Calculated properties

| compound | symmetry | case | theory | remark | result | measured |
|---|---|---|---|---|---|---|
| Zn8S7Se | P-4m2 | - | evGW0@r²SCAN | - | theoretical widest DOS gap near the Fermi level EF 3.417 eV; theoretical occupied-unoccupied gap 3.417 eV | - |
| SrIr2Si2 | I4/mmm | - | optB88-vdW | - | density of states N(E) averaged over approximately EF ± 0.4 eV 0.276 states/eV per atom | - |
| Ag-Cu compound Ag3Cu | R-3m | - | r2SCAN meta-GGA | - | V/N 15.9 A^3/atom | - |
| VSiC2 | P3m1 | neutral C vacancy defect (site 1 of 6), supercell size: 48 atoms, reference: pure elements | r2SCAN meta-GGA | - | formation energy 1.42 eV | - |
| Hf-Ti-Mo compound Hf5Ti3Mo6 | Pm | - | r2SCAN meta-GGA | - | average distance from Ti to its 8 nearest neighbors 2.835 Å; average distance from Hf to its 8 nearest neighbors 2.870 Å | - |
| SrCaGe (strontium calcium germanide) | P31m | Sr-site Ba, site fraction 1/9 | r2SCAN meta-GGA | - | unit-cell edge length a 8.107 Å; c-axis lattice parameter 4.885 Å; average nearest-neighbor distance at the 15-coordinate dopant site 3.802 Å; lattice volume change on a per-atom basis 1.046 % | - |
| UCu2P2 (uranium copper phosphide) | P-3m1 | (11-20) facet, 5.8 Å thick film | HSE06 hybrid DFT | doubtful | theoretical band gap 0.59 eV | - |
| Zn3Hg4STe6 | Cm | - | HSE06 hybrid DFT | - | density 6.874 g/cc; nearest-neighbor distance averaged over all atoms 2.648 Å; unit-cell edge length a 14.77 Å; unit-cell edge length b 4.431 Å; c-axis lattice parameter 13.32 Å; angle β between the conventional lattice vectors a and c 95.68 deg | - |
| TaNb2Ge2 | P4/mbm | - | DFT (PBEsol) | - | V/N 16.3 A^3/atom | - |
| AgTlRhF6 (silver thallium rhodium fluoride) | P312 | - | r2SCAN meta-GGA | - | unit-cell edge length a 5.901 Å; c-axis lattice parameter 5.329 Å | - |
| Y2Rh2Zn | C2/c | (010) surface, 10.6 Å film | WC | doubtful: it includes the strain energy of another functional's geometry | specific surface energy 1.71 J m-2 | - |
| Fe3CoPtNi3 | Fmmm | - | DFT (PBEsol) | - | unit-cell edge length a 7.106 Å; unit-cell edge length b 7.147 Å; c-axis lattice parameter 14.36 Å | - |
| Ti5TaC5 (titanium tantalum carbide) | P-1 | neutral O in an interstitial position, 33 atoms per supercell | DFT-LDA | - | density of states N(E) averaged over approximately EF ± 0.4 eV 0.330 states/eV per atom | - |
| Fe-Pt-Pd-Ni compound Fe4PtPd2Ni3 | P4mm | - | HSE06 hybrid DFT | - | density of states N(E) averaged over approximately EF ± 0.4 eV 0.428 states/eV per atom; spin polarisation near the Fermi level -46.64 %; maximum spin magnetic moment on a single atom 3.472 Bohr magnetons | - |
| Co-Pt-Ni compound Co2PtNi2 | R-3m | (10-11) facet, 4.4 Å thick film | DFT (PBEsol) | - | work function φ 4.93 eV | - |
| ScAgGe | P-6m2 | - | PET-OMAD-S (machine-learned potential) | - | E_f -0.54 eV/atom | - |
| wurtzite InP | P6_3mc | - | vdW-DF3-opt2 | - | theoretical widest DOS gap near the Fermi level EF 0.459 eV; theoretical occupied-unoccupied gap 0.459 eV | InP (P63mc): band gap = 1.42 eV (nanostructure, 300 K, photoluminescence) |
| Sr3Al2Ge2 (strontium aluminum germanide) | Immm | (010) facet, 7.2 Å thick film | r2SCAN meta-GGA | - | density of states N(E) averaged over approximately EF ± 0.2 eV 0.568 states/eV per atom | - |
| CoNiB (cobalt nickel boride) | Fdd2 | (010) facet, 6.9 Å thick film | HSE06 hybrid DFT | - | density of states N(E) averaged over approximately EF ± 0.2 eV 0.437 states/eV per atom | - |
| La-Y-Ga-Al compound LaYGa2Al2 | P-3m1 | (11-20) facet, 8.6 Å thick film | r²SCAN+SOC | - | work function φ 3.98 eV | - |
| LaHfSbO6 | P312 | (11-20) surface, 10.8 Å film | HSE06 hybrid DFT | - | specific surface energy 1.29 J m-2 | - |
| TaN | I41md | - | vdW-DF-C09 | - | theoretical widest DOS gap near the Fermi level EF 0.566 eV; theoretical occupied-unoccupied gap 0.566 eV | TaN (ε, hexagonal B35): band gap = 0 eV (a metal, no gap) |
| vacancy-ordered double perovskite Rb2ZrCl6(111) surface | Fm-3m | 17.5 Å thick film | r2SCAN meta-GGA | - | specific surface energy 0.08 J m-2 | - |
| HfZr2V2N5 | R-3m | - | vdW-DF2 | not the ground state; doubtful | density of states N(E) averaged over approximately EF ± 0.4 eV 0.622 states/eV per atom | - |
| TiPdNiAl | F-43m | (110) surface, 6.4 Å film | SevenNet-l3i5 (machine-learned potential) | - | specific surface energy 1.34 J m-2 | - |
| Sr-Rh-Ga compound Sr2RhGa | R3m | Ga-site Li, site fraction 1/7 | HSE06 hybrid DFT | - | substitution energy E_sub 1.12 eV | - |
| BaAg2GeS4(010) surface | I222 | 10.3 Å thick film | HSE06 hybrid DFT | - | nearest-neighbor distance averaged over all atoms 2.412 Å; film thickness t from the outermost nuclear positions 9.793 Å; shortest interatomic contact 2.213 Å | - |
| Y-Zn-Al compound Y8ZnAl2 | P-1 | - | BLYP | - | density of states N(E) averaged over approximately EF ± 0.4 eV 1.120 states/eV per atom | - |
| D019 Mn3Ge | - | Ge-site Ir, site fraction 1/6 | r2SCAN meta-GGA | - | substitution energy E_sub 0.51 eV | - |
| TaAsO5(100) surface | P4/n | 13.3 Å thick film | OFR2 | - | ionisation energy 7.65 eV | - |
| Li2TlAsSe2S2 | Fmm2 | - | MS-PBEl | doubtful: it relaxed to a cell whose proportions differ from the given one's by over 8% | E_f -0.63 eV/atom | - |
| MgCo2Sn | P4/mmm | Sb substituting for Sn, 1 in 8 | r2SCAN meta-GGA | - | unit-cell edge length a 4.170 Å; c-axis lattice parameter 3.180 Å; average nearest-neighbor distance at the 14-coordinate dopant site 2.787 Å; lattice volume change on a per-atom basis -0.051 % | - |